According to GGA-PBEsol, Pt13Ag3 [P-6m2] has a density of states within about 0.4 eV of the Fermi energy of 1.091 states/eV per atom.
At the rev-vdW-DF2 level, Si2Ge3C3 [Cm] shows a Si5C3–Ge5C3 mixing energy (I-42m endmembers as reference) of 49.86 meV/atom.
At the r²SCAN level, Au2GaSn2 (010) [Cmc2_1] (13.0 Å slab) shows a surface formation energy of 0.64 J/m².
At the GGA-PBEsol level, LaCo3Rh2 [Cmmm] shows a lattice parameter along the a axis of 4.995 Å, a b of 8.658 Å, a c-axis lattice parameter of 4.204 Å, a density of 9.525 g/cm^3, a mean nearest-neighbor separation of 2.580 Å and a mean Co–neighbor distance (8 nearest neighbors) of 2.524 Å.
At the r²SCAN level, a slab cut parallel to the (100) plane of Hf4Ru3Ir (thickness ≈ 11 Å, indexed as {110} in the underlying cubic cell, Co substituted for the outermost Ru) shows a density of states within about 0.2 eV of the Fermi energy of 0.376 states/eV per atom.
At the r2SCAN+SOC level, Mg2Au2Ag [P4/mbm] shows a density of states within about 0.4 eV of the Fermi energy of 0.290 states/eV per atom.
According to MACE-MPA-0 (machine-learned potential), Mn6CN2 [P-31m] (remark: without LO-TO splitting) has a highest-frequency Γ mode without LO–TO splitting of 511 1/cm.
According to HSE, indium on the magnesium site in BaMgGa [P4/nmm] (1 out of 8) has a density of states within about 0.4 eV of the Fermi energy of 0.518 states/eV per atom.
At the GGA-PBEsol level, IrO2 [P42/mnm] shows a volume of 10.6 Å³/atom. Measurements on it find a volume of 10.68 Å³/atom (diffraction).
According to HSE12, Nb6WRh (100) [I4/mmm] (9.1 Å slab) has a computed band gap of 0.00 eV.
At the r²SCAN level, Ni2AgCuIn2 (11-20) [P3m1] (8.7 Å slab) shows a surface formation energy of 0.99 J/m².
According to r²SCAN, PtPd3Ni4Si8 [Pm] has a lattice parameter along the a axis of 5.346 Å, a b of 6.833 Å and a c-axis lattice parameter of 5.847 Å.